At the rVV10 level, monoclinic TlHCl2 (P2_1/m, No. 11) shows a K_0 of 13 GPa.
According to PBEsol, tetragonal La2Rh2Au (P4/mbm, No. 127) has a K_0 of 103 GPa.
At the HSE06 level, Ta4Cu3 (P6/mmm) shows a K_0 of 191 GPa.
At the SevenNet-0 (machine-learned potential) level, Si4As3NO2 (P1) shows a K_0 of 40 GPa.
At the PET-OMat-S (machine-learned potential) level, Cs2KI3 (P-3m1) shows a K_0 of 9 GPa.
According to PBEsol, tetragonal RuPb2 (I4/mcm, No. 140) has a K_0 of 107 GPa.
According to MACE-MPA-0 (machine-learned potential), CaNbO3 (R3c) has a K_0 of 174 GPa.
At the bond-order (force field) level, orthorhombic CdZn2Te3 (Imm2, No. 44) shows a K_0 of 49 GPa.
According to PBEsol, Ba2PtGa (R3m) has a K_0 of 18 GPa.
According to MACE-MPA-0 (machine-learned potential), orthorhombic V5Al (Cmmm, No. 65) has a K_0 of 157 GPa.
At the r2SCAN level, trigonal SrSiBi2O8 (P-3, No. 147) (remark: doubtful: the cell is unstable against strain in DFT) shows a K_0 of 52 GPa.
According to CHGNet 0.3.0 (machine-learned potential), MoCo4 (C2/m) has a K_0 of 219 GPa.
At the PBEsol+U level, tetragonal Pb2TiSnO6 (P4/mmm, No. 123) shows a K_0 of 177 GPa.
At the PBEsol level, tetragonal Zr2Co (I4/mcm, No. 140) shows a K_0 of 122 GPa. When Zr2Co (I4/mcm) is measured, the bulk modulus is 100 GPa (tetragonal CuAl2-type, 303 K, high-pressure synchrotron XRD).
According to PET-MAD-S 1.6 (machine-learned potential), tetragonal Ba5Mg (P4/mmm, No. 123) has a K_0 of 8 GPa.
At the PBEsol level, tetragonal MnPd4Cu4 (I4/mmm, No. 139) shows a K_0 of 178 GPa.